Volume: calculated and measured

Ca5Au2 (C2/c)
- lab: 31.50 Å³/atom (diffraction)
- calculated, r²SCAN+D3(BJ)-ATM: 31.08 Å³/atom
- calculated, r²SCAN+rVV10: 31.17 Å³/atom
- calculated, PET-OMAD-S (machine-learned potential): 30.48 Å³/atom
- calculated, DFT-PBEsol: 30.64 Å³/atom
- calculated, DFT (r2SCAN): 31.7 Å³/atom
- calculated, PET-MAD-S 1.6 (machine-learned potential): 31.63 Å³/atom
- calculated, MACE-MPA-0 (machine-learned potential): 31.93 Å³/atom

Gd(C2H3O2)2(HCO2)·2H2O (P21/m)
- lab: 9.88 Å³/atom (100 K, diffraction)
- calculated, r²SCAN+rVV10: 9.34 Å³/atom

PdF4 (Fdd2)
- lab: 12.57 Å³/atom (diffraction)
- calculated, DFT-PBEsol: 12.76 Å³/atom
- calculated, r²SCAN+D3(BJ)-ATM: 12.3 Å³/atom
- calculated, r²SCAN+SOC: 12.51 Å³/atom
- calculated, DFT (r2SCAN): 12.5 Å³/atom
- calculated, rev-vdW-DF2: 12.46 Å³/atom
- calculated, DFT (LDA): 11.37 Å³/atom
- calculated, r²SCAN+rVV10: 12.04 Å³/atom
- calculated, MACE-MPA-0+D3(BJ) (machine-learned potential): 13.48 Å³/atom

monoclinic As2Se3 (P21/c)
- lab: 25.93 Å³/atom (diffraction)
- calculated, r²SCAN+D4: 26.58 Å³/atom
- calculated, r²SCAN+rVV10: 26.15 Å³/atom
- calculated, PBE+D3(BJ): 24.14 Å³/atom
- calculated, rVV10: 26.67 Å³/atom
- calculated, DFT (r2SCAN): 28.23 Å³/atom
- calculated, HSE06+D3(BJ): 23.76 Å³/atom
- calculated, r²SCAN+D3(BJ): 26.17 Å³/atom

CaMnSi (P4/nmm)
- lab: 20.81 Å³/atom (diffraction)
- lab: 20.82 Å³/atom (diffraction)
- calculated, MACE-MPA-0 (machine-learned potential): 19.95 Å³/atom
- calculated, r²SCAN+rVV10: 20.5 Å³/atom
- calculated, DFT-PBE: 20.03 Å³/atom
- calculated, DFT-PBEsol: 19.12 Å³/atom
- calculated, SevenNet-0 (machine-learned potential): 19.47 Å³/atom
- calculated, DFT (r2SCAN): 20.73 Å³/atom

Eu2O2(SO4) (C2/c)
- lab: 12.36 Å³/atom (diffraction)
- calculated, hybrid DFT (HSE06): 12.42 Å³/atom
- calculated, rev-vdW-DF2: 12.51 Å³/atom
- calculated, DFT-PBEsol: 12.23 Å³/atom
- calculated, DFT-PBE: 12.86 Å³/atom
- calculated, DFT (LDA): 11.76 Å³/atom
- calculated, AM05: 12.38 Å³/atom
- calculated, PBE0: 12.41 Å³/atom
- calculated, DFT (r2SCAN): 12.44 Å³/atom

NaPr2RuO6 (P21/c)
- lab: 12.89 Å³/atom (diffraction)
- calculated, r²SCAN+rVV10: 12.91 Å³/atom
- calculated, DFT (r2SCAN): 13.06 Å³/atom

vacancy-ordered double perovskite Cs2TeBr6
- lab: 35.85 Å³/atom (diffraction)
- lab: 35.71 Å³/atom (diffraction)
- calculated, DFT-PBEsol: 35.7 Å³/atom
- calculated, hybrid DFT (HSE06): 39.21 Å³/atom
- calculated, PBE0: 39.16 Å³/atom
- calculated, HSE06+D3: 34.92 Å³/atom
- calculated, DFT-PBE: 40.35 Å³/atom
- calculated, HSEsol: 35.93 Å³/atom
- calculated, DFT (r2SCAN): 37.59 Å³/atom
- calculated, DFT (LDA): 32.71 Å³/atom

NH4Fe(HCO2)Cl2 (C2/c)
- lab: 12.06 Å³/atom (90 K, diffraction)
- calculated, r²SCAN+U+rVV10: 11.84 Å³/atom

U2N2Te (I4/mmm)
- lab: 19.73 Å³/atom (diffraction)
- lab: 19.80 Å³/atom (diffraction)
- calculated, PET-OMat-S (machine-learned potential): 19.02 Å³/atom
- calculated, DFT (r2SCAN): 19.49 Å³/atom
- calculated, SevenNet-l3i5 (machine-learned potential): 18.95 Å³/atom
- calculated, MACE-MPA-0 (machine-learned potential): 18.65 Å³/atom
- calculated, DFT (LDA): 17.71 Å³/atom
- calculated, r²SCAN+rVV10: 19.14 Å³/atom
- calculated, DFT-PBEsol: 18.13 Å³/atom
- calculated, DFT-PBE: 19.09 Å³/atom

TiP-type ZrAs
- lab: 20.16 Å³/atom (diffraction)
- calculated, DFT (r2SCAN): 20.49 Å³/atom
- calculated, revPBE: 20.78 Å³/atom
- calculated, rSCAN: 20.42 Å³/atom
- calculated, hybrid DFT (HSE06): 20.18 Å³/atom
- calculated, MACE-MPA-0 (machine-learned potential): 20.52 Å³/atom
- calculated, DFT (LDA): 19.57 Å³/atom
- calculated, DFT-PBEsol: 19.86 Å³/atom
- calculated, rev-vdW-DF2: 20.35 Å³/atom

CsCu2Br3 (Cmcm)
- lab: 29.52 Å³/atom (diffraction)
- calculated, r²SCAN+SOC: 29.37 Å³/atom
- calculated, DFT-PBEsol: 28.64 Å³/atom
- calculated, WC: 27.65 Å³/atom
- calculated, SevenNet-0 (machine-learned potential): 30.99 Å³/atom
- calculated, MACE-MPA-0 (machine-learned potential): 31.97 Å³/atom
- calculated, DFT-PBE: 31.33 Å³/atom
- calculated, DFT (LDA): 26.37 Å³/atom
- calculated, DFT (r2SCAN): 29.37 Å³/atom

C4H6O2 (P21/c)
- lab: 8.96 Å³/atom (180 K, diffraction)
- calculated, r²SCAN+D3(BJ): 8.356 Å³/atom
- calculated, rVV10: 8.351 Å³/atom
- calculated, HSE06+D3: 8.65 Å³/atom
- calculated, PET-OMat-S+D3(BJ) (machine-learned potential): 8.593 Å³/atom

C5H17N2NaO11P2 (P-1)
- lab: 8.98 Å³/atom (193 K, diffraction)
- calculated, r²SCAN+rVV10: 8.61 Å³/atom
- calculated, r²SCAN+D3(BJ): 8.655 Å³/atom

CsNdCdTe3 (Cmcm)
- lab: 38.20 Å³/atom (293 K, diffraction)
- calculated, DFT (r2SCAN): 39.93 Å³/atom
- calculated, r²SCAN+rVV10: 38.33 Å³/atom
- calculated, HSE06+D3: 36.16 Å³/atom

C9H10O2 (P21)
- lab: 9.23 Å³/atom (173 K, diffraction)
- lab: 9.37 Å³/atom (173 K, diffraction)
- calculated, r²SCAN+rVV10: 8.8 Å³/atom